Simulation summary

[r2SCAN+rVV10] NiC6N2H4Br2 [Pmc21]: V/N = 13.9 Å³ per atom; vs experimental value: volume = 14.22 Å³/atom (298 K, diffraction)
[r2SCAN] Cu2B2Se3S [C2], at 300 K: frequency at 50% cumulative lattice thermal conductivity = 44 cm-1, frequency at 90% cumulative lattice thermal conductivity = 86 cm-1
[r2SCAN+rVV10] Ba2MgSnS5 [Cmc21]: F_vib(50 K) = 32 meV per atom, F_vib(100 K) = 28 meV per atom, F_vib(200 K) = 8 meV per atom, F_vib(298 K) = -22 meV per atom, F_vib(600 K) = -158 meV per atom, F_vib(1000 K) = -397 meV per atom
[HSE06 with spin–orbit coupling] Sr2TaN3 [C2/c], conduction electrons: thermopower at 900 K for a doping level of 1e+18 cm⁻³ = -769 μV K⁻¹, thermopower at 900 K for a doping level of 1e+19 cm⁻³ = -570 μV K⁻¹, thermopower at 900 K for a doping level of 1e+20 cm⁻³ = -373 μV K⁻¹, thermopower at 900 K for a doping level of 1e+21 cm⁻³ = -180 μV K⁻¹
[r2SCAN+rVV10] NaB(OH)4 [P21/c]: d_NN(H–O) = 0.96 Å, d_NN(B–O) = 1.46 Å, d_NN(Na–O) = 2.28 Å
[r2SCAN] SrAu2 [Imma]: unscreened plasma frequency = 4.7 eV, rms electron speed at E_F = 0.87 ×10⁶ m/s, total DOS at the Fermi level (both spins) = 0.28 per eV per atom, electron-phonon coupling parameter λ_ep = 0.31, λ_tr = 0.31, λ_tr-weighted median phonon energy = 5.2 meV
[r2SCAN with spin–orbit coupling] Hg3CdS4 [I-42m] (remark: The undoped crystal's own electrons and holes change the coefficient by 10 μV/K or more up to 10¹⁸ per cm³ at 300 K, up to 10¹⁹ at 600 K and up to 10²⁰ at 900 K, and the second set's often at heavier doping and lower temperature too. Those values, of which some even have their sign reversed, hang on the gap, and on giving electrons and holes the same relaxation time. r2SCAN usually makes a gap too narrow. HSE06 gives these bands a gap of 0.82 eV): intrinsic carrier density at 300 K = 5.6e+16 per cm³, intrinsic carrier density at 600 K = 1.2e+18 per cm³, intrinsic carrier density at 900 K = 4.8e+18 per cm³
[r2SCAN+rVV10] BaEr2Se4 [Pnma], T = 600 K: frequency at 50% cumulative lattice thermal conductivity = 39 cm-1, frequency at 90% cumulative lattice thermal conductivity = 90 cm-1
[r2SCAN] half-Heusler ZrCoAs, T = 300 K: wavenumber below which modes carry 50% of the heat in a polycrystal with 100 nm grains = 142 cm-1, wavenumber below which modes carry 90% of the heat in a polycrystal with 100 nm grains = 211 cm-1
[r2SCAN] RbNa2AuO2 [Pnnm]: d_NN(Au–O) = 2.01 Å, d_NN(Na–O) = 2.24 Å, d_NN(Rb–O) = 2.99 Å
[r2SCAN+rVV10] YCu2ScTe4 [P2/m]: rms displacement of Sc along the a axis at 298 K = 0.124 Å, rms displacement u_rms of Sc along [010] at T = 298 K = 0.107 Å, rms vibrational amplitude of scandium in the c direction at 298 K = 0.111 Å, rms displacement of Te along the a axis at 298 K = 0.102 Å, rms displacement u_rms of Te along [010] at T = 298 K = 0.103 Å, rms vibrational amplitude of tellurium in the c direction at 298 K = 0.109 Å
[r2SCAN+rVV10] LiBC2O4F2·2H2O [P21/c]: averaged Li self-IFC = 61 N/m, averaged H self-IFC = 287 N/m, averaged B self-IFC = 580 N/m, averaged C self-IFC = 905 N/m, averaged O self-IFC = 523 N/m, averaged F self-IFC = 235 N/m
[r2SCAN] Rb2RhF6 [P-3m1]: rms vibrational amplitude of rubidium in the c direction at 298 K = 0.149 Å, r.m.s. amplitude of thermal vibration of Rb transverse to the c-axis at T = 298 K = 0.135 Å, rms vibrational amplitude of rhodium in the c direction at 298 K = 0.117 Å, r.m.s. amplitude of thermal vibration of Rh transverse to the c-axis at T = 298 K = 0.107 Å, rms vibrational amplitude of fluorine in the c direction at 298 K = 0.156 Å, r.m.s. amplitude of thermal vibration of F transverse to the c-axis at T = 298 K = 0.149 Å
[r2SCAN] SrTa2N4 [Cmcm] (remark: has imaginary modes; without LO-TO splitting): maximum zone-center phonon frequency (no LO-TO splitting) = 866 cm-1
[r2SCAN] Ca4Hf4O11 [Pm]: highest infrared-active longitudinal optical mode frequency = 791 cm-1
[r2SCAN] Mg5Al7O16 [P2/m] (remark: In frozen waves, with the same functional and other k-points, the mode nearest to the one at 146 cm⁻¹ lies at 166, so that frequency is doubtful): percent change in lattice parameter a per 1% change in volume = 0.35, Δb/b (%) per 1% ΔV/V = 0.34, Δc/c (%) per 1% ΔV/V = 0.31
[r2SCAN] AgCuAl2O4 [P-6m2], T = 600 K: phonon thermal conductivity along the a axis = 20 W/mK, lattice thermal conductivity along [010] = 20 W/mK, LTC along the c-axis = 13 W/mK
[r2SCAN with spin–orbit coupling] half-Heusler NbIrSn, conduction electrons (remark: The undoped crystal's own electrons and holes change the coefficient by 10 μV/K or more up to 10¹⁸ per cm³ at 900 K, and the second set's often at heavier doping and lower temperature too. Those values hang on the gap, and on giving electrons and holes the same relaxation time. HSE06 gives these bands a gap of 1.24 eV): thermopower at 600 K for a doping level of 1e+18 cm⁻³ = -530 μV K⁻¹, thermopower at 600 K for a doping level of 1e+19 cm⁻³ = -335 μV K⁻¹, thermopower at 600 K for a doping level of 1e+20 cm⁻³ = -156 μV K⁻¹, thermopower at 600 K for a doping level of 1e+21 cm⁻³ = -58 μV K⁻¹
[r2SCAN+rVV10] Rb3KTl4Cl8 [R-3m]: mean vibrational wavenumber of the Rb sublattice = 79 cm-1, mean vibrational wavenumber of the K sublattice = 108 cm-1, mean vibrational wavenumber of the Tl sublattice = 41 cm-1, mean vibrational wavenumber of the Cl sublattice = 112 cm-1
[r2SCAN+U and HSE06] Fe-langasite Sr3Fe3NbSi2O14 (remark: signs depend on the cell's orientation): piezoelectric tensor component e11 = -0.43 C/m2, piezoelectric tensor component e14 = 0.01 C/m2
[r2SCAN] La5Ru2 [C2/c]: Tc with μ* = 0.10 = 4.7 K, Tc with μ* = 0.16 = 2.9 K
[r2SCAN+rVV10] Cu2CdSnTe3Se [Cm], T = 300 K: frequency at 50% cumulative lattice thermal conductivity = 26 cm-1, frequency at 90% cumulative lattice thermal conductivity = 67 cm-1
[r2SCAN with spin–orbit coupling] MgCd2ZnO4 [Imma], electrons (remark: The undoped crystal's own electrons and holes change the coefficient by 10 μV/K or more up to 10¹⁸ per cm³ at 900 K, and the second set's often at heavier doping and lower temperature too. Those values hang on the gap, and on giving electrons and holes the same relaxation time. r2SCAN usually makes a gap too narrow. HSE06 gives these bands a gap of 1.92 eV): thermopower at 900 K for a doping level of 1e+18 cm⁻³ = -420 μV K⁻¹, thermopower at 900 K for a doping level of 1e+19 cm⁻³ = -244 μV K⁻¹, thermopower at 900 K for a doping level of 1e+20 cm⁻³ = -90 μV K⁻¹
[r2SCAN] HfSiS [P4/nmm]: rms vibrational amplitude of hafnium in the c direction at 298 K = 0.057 Å, r.m.s. amplitude of thermal vibration of Hf transverse to the c-axis at T = 298 K = 0.056 Å, rms vibrational amplitude of silicon in the c direction at 298 K = 0.065 Å, r.m.s. amplitude of thermal vibration of Si transverse to the c-axis at T = 298 K = 0.063 Å, rms vibrational amplitude of sulfur in the c direction at 298 K = 0.067 Å, r.m.s. amplitude of thermal vibration of S transverse to the c-axis at T = 298 K = 0.063 Å